First-principles data

1. LaCd2SbO6 (R3): DFT-HSE06 calculated direct band gap 3.51 eV, calculated density 6.87 g/cm3
2. K3Sc2V3O12 (Ia-3d): DFT-PBEsol calculated direct band gap 3.24 eV
3. NbTaO2I4 (Cm, no. 8): DFT-HSE06 calculated direct band gap 1.72 eV
4. SnSe (tin selenide) (C2/m, no. 12): DFT-HSE06 calculated direct band gap 1.36 eV; vs measured: SnSe (orthorhombic, Pnma): smallest direct gap = 1.2 eV (300 K)
5. GaSbO4 (gallium antimonate) (P2/c, no. 13): DFT-HSE06 calculated direct band gap 3.45 eV, calculated density 6.72 g/cm3, energy relative to the most stable decomposition products 19 meV per atom; vs measured: GaSbO4 (tetragonal, P42/mnm): density = 6.57 g/cm³ (powder, from lattice parameters, X-ray density)
6. GeAsSe (Cmc21, no. 36): DFT-HSE06 calculated direct band gap 1.65 eV
7. SrZnS4C4N4 (C2, no. 5): DFT-r2SCAN calculated direct band gap 3.84 eV
8. GaKAsH (P3m1, no. 156): DFT-HSE06 calculated direct band gap 1.89 eV
9. ZnLiSbO4 (Imma, no. 74): DFT-HSE06 calculated direct band gap 3.41 eV
10. Rb2N3Br (Pmc21, no. 26): DFT-HSE06 calculated direct band gap 5.43 eV
11. Ca3N2 (R-3c): DFT-HSE06 calculated direct band gap 1.82 eV; vs measured: Ca3N2 (α, anti-bixbyite, Ia-3): band gap = 1.55 eV
12. Bi2Se3 (bismuth selenide) (C2/m, no. 12): DFT-HSE06 calculated direct band gap 0.88 eV; vs measured: Bi2Se3 (tetradymite type, R-3m): band gap = 0.28 eV
13. KGeBrCl2 (Pnma): DFT-r2SCAN calculated direct band gap 3.55 eV
14. Ca2SiO4 (dicalcium silicate) (P212121, no. 19), NSP calculation: DFT-r2SCAN calculated direct band gap 5.21 eV
15. AlBiBa2O6 (Fm-3m, no. 225): DFT-HSE06 calculated direct band gap 1.46 eV, calculated density 7.59 g/cm3, energy relative to the most stable decomposition products 51 meV per atom
16. Cs2GeCl4 (Cmcm): DFT-HSE06 calculated direct band gap 2.79 eV
17. SnO (tin monoxide) (Pbca, no. 61): DFT-HSE06 calculated direct band gap 1.90 eV, calculated band gap including spin-orbit coupling 1.84 eV, calculated density 5.29 g/cm3, energy relative to the most stable decomposition products 38 meV per atom; vs measured: SnO (P4/nmm): smallest direct gap = 2.5 eV, band gap = 0.7 eV (indirect, optical absorption); SnO (cubic or tetragonal): density = 6.446 g/cm³
18. WHg2Te2O8 (C2/c, no. 15): DFT-HSE06 calculated direct band gap 4.64 eV, calculated band gap including spin-orbit coupling 4.62 eV, calculated density 5.00 g/cm3, energy relative to the most stable decomposition products 23 meV per atom
19. YB3O6 (Ibam): r2SCAN+rVV10 calculated direct band gap 5.89 eV
20. TlAsF6 (R-3): DFT-HSE06 calculated direct band gap 6.37 eV
21. Li5ScCl8 (Cmmm): DFT-r2SCAN calculated direct band gap 4.47 eV
22. NaYSe2 (R-3m): DFT-HSE06 calculated direct band gap 3.73 eV
23. Al2SnS4 (I4): DFT-HSE06 calculated direct band gap 2.74 eV
24. Cs6KAgO2 (P-6m2): DFT-HSE06 calculated direct band gap 0.67 eV
25. BiSBr (bismuth sulfobromide) (P3m1, no. 156): DFT-HSE06 calculated direct band gap 2.40 eV; vs measured: BiSBr (Pnma): smallest direct gap = 2.25 eV (nanostructure, optical absorption)
26. LiBaCl3 (Imma): PBE0 calculated direct band gap 6.82 eV, calculated density 3.45 g/cm3
27. W2Be3Ca3O12 (Ia-3d, no. 230): DFT-HSE06 calculated direct band gap 4.72 eV, calculated band gap including spin-orbit coupling 4.58 eV
28. BiLa2O4Cl (P4mm, no. 99): DFT-HSE06 calculated direct band gap 3.08 eV
29. Ir2BaP2 (P3121, no. 152): DFT-HSE06 calculated direct band gap 0.50 eV
30. SnPbGe2Te4 (R3m, no. 160): DFT-HSE06 calculated direct band gap 0.88 eV
31. RuAsP (P2/m, no. 10): DFT-HSE06 calculated direct band gap 1.53 eV
32. LuSI (Pmmn, no. 59): HSE06+D3 calculated direct band gap 3.29 eV, calculated density 6.01 g/cm3, energy relative to the most stable decomposition products 3 meV per atom; vs measured: LuSI (hexagonal): density = 5.7 g/cm³ (X-ray density)